Simulation summary

Crystal  Symmetry  System  Method  Remark  net spin moment [μ_B/atom]  experimental value
rhombohedral AuCrO2(11-20) surface  R-3m  6.1 Å thick layer  vdW-DF-C09  -  0.75  -
tetragonal Mn2ZnAl  P4/mmm  -  DFT-PBEsol  -  1.25  -
CrCo2Si  Fm-3m  -  DFT-PBEsol  -  1.00  -
FeCo2  I4/mmm  (001) surface, 10.6 Å film  DFT (LDA)  -  1.85  -
rhombohedral MgNiO2  R-3m  -  DFT-PBE  -  0.50  -
CoNi3  P63/mmc  (0001) surface, 4.0 Å film  DFT (LDA)  -  0.92  -
monoclinic Ta2TiVSe8  C2/m  -  vdW-DF-C09  -  0.17  -
cubic Mn3ZnN  Pm-3m  -  DFT-PBEsol  -  0.76  -
tetragonal CoAgCu(110) surface  I4mm  3.7 Å thick layer  PW91  -  0.61  -
rhombohedral potassium chromium disulfide(11-20) surface  R-3m  7.2 Å thick layer  DFT-PBE  -  0.75  -
monoclinic Fe3Ni2  C2/m  -  DFT-PBE  -  1.78  Fe0.6Ni0.4 (alloy, Fm-3m): saturation moment per atom 1.8 μB (experimental value quoted from Swartzendruber et al.)
orthorhombic TiRuO4(010) surface  Cmmm  10.0 Å thick layer  DFT-r2SCAN  -  0.33  -
NbMnGe4  -  film, in (100) orientation,, thickness ≈ 8 Å, indexed as {001} in the underlying tetragonal cell, Si substituted for the outermost Ge  DFT-r2SCAN  -  0.40  -
CrMnAs2  -  film, in (010) orientation,, ~12 Å thick, indexed on the ordered crystal's axes, outermost Cr replaced by Fe  revPBE  -  0.94  -
titanium  -  film, in (001) orientation,, ~12 Å thick, outermost Ti replaced by Fe  DFT-r2SCAN  -  0.70  -
wolframite-type nickel(II) tungstate(001) surface  -  7.3 Å thick layer  PBEsol+U  not the ground state  0.33  -
orthorhombic MoFe2B4(001) surface  Immm  18.8 Å thick layer  DFT-r2SCAN  -  0.38  -
cubic manganese disulfide  Pa-3  -  DFT-r2SCAN  -  0.33  -
Cr2ICl2Br3  -  ultrathin sheet  DFT (LDA)  -  0.75  -
L12-ordered PtFe3(111) surface  -  6.5 Å thick layer  DFT-PBEsol  -  2.29  -
L12 PtNi3(111) surface  Pm-3m  8.4 Å thick layer  DFT-PBEsol  -  0.66  -
cubic CsRbKCrF6  F-43m  -  DFT-PBEsol  -  0.30  -
MnCo3PtNi3  P-4m2  -  DFT-PBE  -  1.17  -
NiFe  R-3m  -  DFT-PBE  -  1.59  Fe0.5Ni0.5 (alloy, Fm-3m): saturation moment per atom 1.69 μB (experimental value quoted from Swartzendruber et al.)